Computed values

According to DFT (PBE), Cd4S3Se (R3m) has a lattice parameter a of 4.240 Å, a c-axis length of 83.20 Å, a mass density of 4.806 g/cm3, a ⟨dNN⟩ of 2.580 Å, a min. S–1NN distance of 2.564 Å and a largest S–ligand distance in the first coordination shell of 2.583 Å.

At the DFT (PBE) level, Al₇As₄Sb₃ (R3m) (-4.5% biaxial strain in the (0001) plane) shows a lattice parameter a of 4.016 Å, a c-axis length of 73.94 Å, a mass density of 4.118 g/cm3, a ⟨dNN⟩ of 2.499 Å, a min. Al–1NN distance of 2.466 Å and a largest Al–ligand distance in the first coordination shell of 2.674 Å.

According to DFT (PBEsol), NbZr₃O₈ (R-3m) (at 7.5 GPa) has a lattice parameter a of 3.533 Å, a c-axis length of 34.53 Å, a mass density of 6.600 g/cm3, a ⟨dNN⟩ of 2.148 Å, a min. Zr–1NN distance of 2.167 Å and a largest Zr–ligand distance in the first coordination shell of 2.193 Å.

According to DFT (PBE), a nanosheet of NbMoS₃Se (+0.75% uniaxial strain along a shortest lattice vector) has a lattice parameter a of 3.338 Å, a b lattice parameter of 5.726 Å, a ⟨dNN⟩ of 2.452 Å, a thickness t measured between outermost atomic centres of 3.262 Å, a min. Nb–1NN distance of 2.463 Å and a largest Nb–ligand distance in the first coordination shell of 2.620 Å.

According to DFT (PBEsol), PdNi₃Si₄ (Pm) (+1.5% biaxial strain in the (001) plane) has a lattice parameter a of 5.327 Å, a b lattice parameter of 3.401 Å, a c-axis length of 5.616 Å, a mass density of 6.444 g/cm3, a ⟨dNN⟩ of 2.305 Å and a min. Pd–1NN distance of 2.371 Å.

At the DFT (PBE) level, Zr3NiSi3 (C2/m) shows a lattice parameter a of 9.889 Å, a b lattice parameter of 3.861 Å, a c-axis length of 12.97 Å and an interaxial angle β in the conventional cell of 110.1 deg.

At the r2SCAN meta-GGA level, a nanosheet of ordered GaTe₀.₅Se₀.₅ shows a lattice parameter a of 3.934 Å, a ⟨dNN⟩ of 2.504 Å, a thickness t measured between outermost atomic centres of 4.843 Å, a min. Te–1NN distance of 2.629 Å and a largest Te–ligand distance in the first coordination shell of 2.629 Å.

According to rev-vdW-DF2, TaWSe₄ (P-6m2) (+4.5% biaxial strain in the (0001) plane) has a lattice parameter a of 3.528 Å, a c-axis length of 12.77 Å, a mass density of 8.212 g/cm3, a ⟨dNN⟩ of 2.610 Å, a min. Se–1NN distance of 2.596 Å and a largest Se–ligand distance in the first coordination shell of 2.625 Å. Experimentally, unstrained W0.50Ta0.50Se2 (alloy, CdCl2 type, R-3m) has a density of 8.999 g/cm³ (powder, X-ray density).

According to PBE+D3(BJ), dicalcium nitride (Ca₂N) (R-3m) has a lattice parameter a of 3.571 Å, a c-axis length of 18.76 Å, a mass density of 2.264 g/cm3 and a ⟨dNN⟩ of 2.413 Å. In the lab, Ca2N (R-3m) shows a = 3.62 Å.

At the DFT (PBE) level, carobbiite (potassium fluoride) shows a lattice parameter a of 5.421 Å, a mass density of 2.422 g/cm3, a ⟨dNN⟩ of 2.711 Å, a min. K–1NN distance of 2.711 Å and a largest K–ligand distance in the first coordination shell of 2.711 Å. Measurements on it find a = 5.347 Å (298 K) and a density of 2.5 g/cm³ (given as relative density).

According to PBE+D3(BJ), HfSnS4 (C2/m) has a lattice parameter a of 13.12 Å, a b lattice parameter of 3.624 Å, a c-axis length of 6.358 Å, a mass density of 5.284 g/cm3, a ⟨dNN⟩ of 2.549 Å and an interaxial angle β in the conventional cell of 117.8 deg.

According to DFT (PBE), hafnium oxide (HfO₂) (Pbca) has a lattice parameter a of 5.173 Å, a b lattice parameter of 5.316 Å, a c-axis length of 10.18 Å, a mass density of 9.985 g/cm3, a ⟨dNN⟩ of 2.103 Å and a minimum pair distance r_min around Hf sites of 2.060 Å. As measured, HfO2 (Pbca) has a = 5.06, b = 10.017, c = 5.228 Å (diffraction, on the paper's own axes). As measured, HfO2 (phase not stated) has a density of 10.2 g/cm³.

According to DFT-LDA, CaSn₂CdO₄ (Pm) (at 1.5 GPa) has a lattice parameter a of 4.996 Å, a b lattice parameter of 3.617 Å, a c-axis length of 7.681 Å, a mass density of 5.571 g/cm3, a ⟨dNN⟩ of 2.116 Å and a min. O–1NN distance of 2.032 Å.

At the DFT (PBEsol) level, ordered Ge₀.₂₅Si₀.₇₅ (Cm) (+1.5% uniaxial strain along [100]) shows a lattice parameter a of 20.49 Å, a b lattice parameter of 3.876 Å, a c-axis length of 6.738 Å, a mass density of 3.109 g/cm3, a ⟨dNN⟩ of 2.373 Å and a min. Si–1NN distance of 2.353 Å.

At the DFT (PBE) level, Nb4CoP (P4/mcc) shows a lattice parameter a of 6.130 Å, a c-axis length of 5.011 Å, a mass density of 8.140 g/cm3 and a ⟨dNN⟩ of 2.565 Å. As measured, it has a = 6.118, c = 4.996 Å (diffraction) and a density of 8.2 g/cm³ (Nb4CoSi type, X-ray density, X-ray diffraction).

According to DFT (PBEsol), ordered KCl₀.₅I₀.₅ (P4/mmm) (at 1 GPa) has a lattice parameter a of 3.925 Å, a c-axis length of 7.839 Å, a mass density of 3.308 g/cm3, a ⟨dNN⟩ of 3.350 Å and an avg. NN distance at the Cl site (8 neighbors) of 3.299 Å.

According to DFT (PBEsol), BiSbSTe₂ (Pm) (+1.5% biaxial strain in the (001) plane) has a lattice parameter a of 7.367 Å, a b lattice parameter of 4.259 Å, a c-axis length of 10.18 Å, a mass density of 6.647 g/cm3, a ⟨dNN⟩ of 2.828 Å and a min. Sb–1NN distance of 2.575 Å.

According to PBE+U, Mg₃VRhO₆ (R-3c) has a lattice parameter a of 9.282 Å and a c-axis length of 10.28 Å.

At the DFT (PBE) level, NiCo₂Al₆ (P4/mmm) (at 4 GPa) shows a lattice parameter a of 4.083 Å, a c-axis length of 7.880 Å, a mass density of 4.277 g/cm3, a ⟨dNN⟩ of 2.420 Å and an avg. NN distance at the Ni site (10 neighbors) of 2.474 Å.

At the DFT (PBEsol) level, CaCu5-type LaCo₅ (+0.8% biaxial strain in the (11-20) plane) shows a lattice parameter a of 4.943 Å, a c-axis length of 3.956 Å, a mass density of 8.684 g/cm3, a ⟨dNN⟩ of 2.493 Å, a min. Co–1NN distance of 2.417 Å and a largest Co–ligand distance in the first coordination shell of 2.472 Å. Experiment gives unstrained LaCo5 (CaCu5 type, P6/mmm) a density of 7.983 g/cm³ (X-ray density). Experiment gives unstrained LaCo5 (P6/mmm) a = 5.109, c = 3.967 Å (293 K, time-of-flight neutron powder diffraction).

According to DFT (PBE), ordered Sn₀.₅Si₁.₅GeC (P3m1) has a lattice parameter a of 3.179 Å, a c-axis length of 14.75 Å, a mass density of 4.787 g/cm3 and a ⟨dNN⟩ of 2.194 Å.

According to PBE+U, Sr₂CoCr₂O₆ (I4/mmm) has a lattice parameter a of 3.590 Å and a c-axis length of 22.07 Å.

At the DFT (PBEsol) level, SrBiSbO6 (P312) (at 20 GPa) shows a lattice parameter a of 5.336 Å, a c-axis length of 4.686 Å, a mass density of 7.392 g/cm3, a ⟨dNN⟩ of 2.022 Å, a min. Bi–1NN distance of 2.066 Å and a largest Bi–ligand distance in the first coordination shell of 2.066 Å.

At the r2SCAN meta-GGA level, CaGa₂C₂ (P2/m) shows a lattice parameter a of 4.224 Å, a b lattice parameter of 3.253 Å, a mass density of 4.607 g/cm3 and an interaxial angle β in the conventional cell of 105.9 deg.

At the DFT (PBE) level, Au₂Cu (P-3m1) (+1.5% biaxial strain in the (0001) plane) shows a lattice parameter a of 2.937 Å, a c-axis length of 6.588 Å, a mass density of 15.44 g/cm3, a ⟨dNN⟩ of 2.676 Å, a min. Au–1NN distance of 2.676 Å and a largest Au–ligand distance in the first coordination shell of 2.977 Å.

At the DFT (PBE) level, Nd2CoSiGe (C2/m) shows a lattice parameter a of 11.11 Å, a b lattice parameter of 4.192 Å, a c-axis length of 10.51 Å and an interaxial angle β in the conventional cell of 119.8 deg.

At the DFT (PBEsol) level, AuAlTe₂ (R3m) shows a lattice parameter a of 4.462 Å, a c-axis length of 20.99 Å, a mass density of 6.593 g/cm3 and a ⟨dNN⟩ of 2.638 Å.

According to DFT (PBE), CoNiAs2 (P-3m1) has a lattice parameter a of 3.608 Å, a c-axis length of 5.015 Å, a mass density of 7.856 g/cm3, a ⟨dNN⟩ of 2.419 Å, a min. Ni–1NN distance of 2.457 Å and a largest Ni–ligand distance in the first coordination shell of 2.508 Å.

According to DFT (PBE), BaSc₂TiO₆ (R32) (at 2.5 GPa) has a lattice parameter a of 5.624 Å, a c-axis length of 14.48 Å, a mass density of 4.660 g/cm3, a ⟨dNN⟩ of 1.983 Å, a min. Ti–1NN distance of 1.837 Å and a largest Ti–ligand distance in the first coordination shell of 1.837 Å.

At the DFT (PBEsol) level, KSbF6 (P42/mcm) (at 5 GPa) shows a lattice parameter a of 5.047 Å, a c-axis length of 9.119 Å, a mass density of 3.930 g/cm3, a ⟨dNN⟩ of 1.961 Å, a min. Sb–1NN distance of 1.888 Å and a largest Sb–ligand distance in the first coordination shell of 1.911 Å. In the lab, KSbF6 (P42/mcm) at ambient pressure shows a = 5.16, c = 10.07 Å (single crystal, single-crystal X-ray diffraction). In the lab, KSbF6 (cubic, Ia-3) at ambient pressure shows a density of 3.457 g/cm³.

At the DFT (PBEsol) level, Mg₅ZnO₆ (C2/m) shows a lattice parameter a of 13.00 Å, a b lattice parameter of 2.987 Å, a c-axis length of 5.967 Å, a mass density of 4.165 g/cm3, a ⟨dNN⟩ of 2.102 Å and an interaxial angle β in the conventional cell of 103.3 deg.

At the DFT (PBE) level, SiGe (Pmna) shows a lattice parameter a of 3.971 Å, a b lattice parameter of 7.949 Å, a c-axis length of 5.598 Å, a mass density of 3.786 g/cm3, a ⟨dNN⟩ of 2.404 Å and a minimum pair distance r_min around Si sites of 2.376 Å.